When a neutral Ge-on-Si antisite defect (site 6 of 9) in GeSi9Sn2 (space group P1) (24 atoms/cell) is calculated with r²SCAN-L, the calculated largest gap near E_F is 0.449 eV and the calculated HOMO-LUMO energy gap ΔE_HL is 0.449 eV. When Mn substituting for Sn (site 2 of 6) in Ge4Sn3 (space group P1) (1 of 12 replaced) is calculated with PBEsol, the DOS within ~0.4 eV of E_F is 0.182 states/eV per atom, the spin polarization near the Fermi level is 11.55 %, the total magnetization of the cell is 3.443 μB and the maximum site-projected spin moment is 3.386 μB. When Cr2O6Y (space group P-31m) is calculated with PBEsol, the ΔH_f is -2.38 eV per atom. We ran r2SCAN on the (101) surface plane of Ag2Br4Hg (space group I-42m) (5.4 Å slab) and found that its ionization energy is 6.70 eV. When the (10-10) surface of Sc3Ru3BP2 (space group P-62m) (5.6 Å film) is calculated with PBEsol, the E_surf is 2.28 J/m2. We ran PBEsol on Fe substituting for Ru in NbRuNiAl (space group F-43m) (1 in 8) and found that its DOS within ~0.4 eV of E_F is 0.942 states/eV per atom, its spin polarization near the Fermi level is -0.25 %, its total magnetization of the cell is 0.313 μB and its maximum site-projected spin moment is 0.521 μB. When the (10-10) surface plane of Hf2InPd3 (space group P-3m1) (8.0 Å slab) is calculated with HSE06, the E_vac − E_F is 4.05 eV. When Cd4Mg3ZnS2Te6 (space group Cm) is calculated with HSE06, the calculated VBM–CBM gap is 1.78 eV. We ran BEEF-vdW on a neutral Pt vacancy (site 1 of 4) in Cu2MoPt9 (space group P4/mmm) (48-atom supercell, elemental reference states) (remark: doubtful: it includes the strain energy of another functional's geometry) and found that its E_form is 1.01 eV. When the (110) surface plane of AuInSb (space group F-43m) (7.1 Å slab) is calculated with r²SCAN+SOC, the E_vac − E_F is 4.55 eV. We ran r2SCAN on Cu2In2S3Se (space group C2) and found that its calculated VBM–CBM gap is 0.29 eV. As measured, CuInSe0.5S1.5 (alloy, I-42d) has a band gap of 1.33 eV (film, 295 K, optical transmission). When the (100) surface plane of Fe2Pd5Pt2 (space group C2/m) (8.2 Å slab) is calculated with HISS, the calculated VBM–CBM gap is 0.00 eV. We ran LDA on a neutral native N interstitial in ordered In0.125Al0.875N (space group Cm) (32-atom supercell, elemental reference states) (remark: doubtful: it includes the strain energy of another functional's geometry) and found that its E_form is 3.31 eV. We ran vdW-DF-C09 on CoNi (space group R-3m) and found that its net magnetic moment μ is 1.10 μB per atom. In the lab, Co0.5Ni0.5 (alloy, fcc, Fm-3m) shows a saturation moment per atom of 1.173 μB (298 K). We ran HSE06 on the (001) surface plane of CuPt2 (space group Cmcm) (3.9 Å slab) and found that its E_vac − E_F is 5.43 eV. When MnSb2 (space group Pa-3) is calculated with HSE06, the DOS within ~0.4 eV of E_F is 0.310 states/eV per atom, the spin polarization near the Fermi level is 7.87 % and the maximum site-projected spin moment is 3.790 μB. In experiments on MnSb2 (Pnnm), the ordered moment is 2.7 μB (for Mn, 4 K, powder neutron diffraction). We ran LDA on a two-dimensional (2D) nanosheet of At4MgSn (space group C2/m) (1L) and found that its ΔH_f is -0.73 eV per atom. When the (100) surface plane of CrB-type GeY (space group Cmcm) (8.5 Å slab) is calculated with HSE06, the calculated VBM–CBM gap is 0.00 eV. In the lab, bulk GeY (Cmcm) shows a band gap of 0 eV (metallic, no gap). We ran GW (G0W0 from r²SCAN) on wolframite-type MgWO4 (space group P2/c) and found that its calculated largest gap near E_F is 5.490 eV and its calculated HOMO-LUMO energy gap ΔE_HL is 5.490 eV. When it is measured, the band gap is 4.95 eV (77 K, excitation threshold of thermally stimulated luminescence). We ran HSE06 on Ba2Li3N4Nb (space group C2/c) and found that its cell parameter a is 11.21 Å, its lattice parameter b is 5.643 Å, its c lattice constant is 11.02 Å, its density ρ is 4.833 g/cm³, its ⟨d_NN⟩ is 2.145 Å and its conventional unit cell angle β is 118.8 degrees. Measurements on it find a = 11.296, b = 5.673, c = 11.347 Å (single crystal, 296 K, single-crystal X-ray diffraction, on the paper's own axes). When a neutral Ir-on-Ga antisite (13-fold site) in SrIrRh2Ga4 (space group R-3m) (32-atom cell) is calculated with HSE06, the DOS within ~0.4 eV of E_F is 0.373 states/eV per atom. When TiTaRuAl5 (space group P4/mmm) is calculated with HSE06, the DOS within ~0.4 eV of E_F is 0.491 states/eV per atom. When Cl substituting for O (next to 3 Co and 1 Cu) in Cu2CoCrO4 (space group C2/m) (1 in 16) is calculated with TPSSh (remark: doubtful), the total magnetization of the cell is 0.500 μB and the maximum site-projected spin moment is 2.773 μB. When As substituting for S (3-fold site) in S2Sb2Se (space group C2/m) (1 of 12 replaced) is calculated with HSE06+D3(BJ) (remark: doubtful: it includes the strain energy of another functional's geometry), the ΔE_sub is 1.46 eV.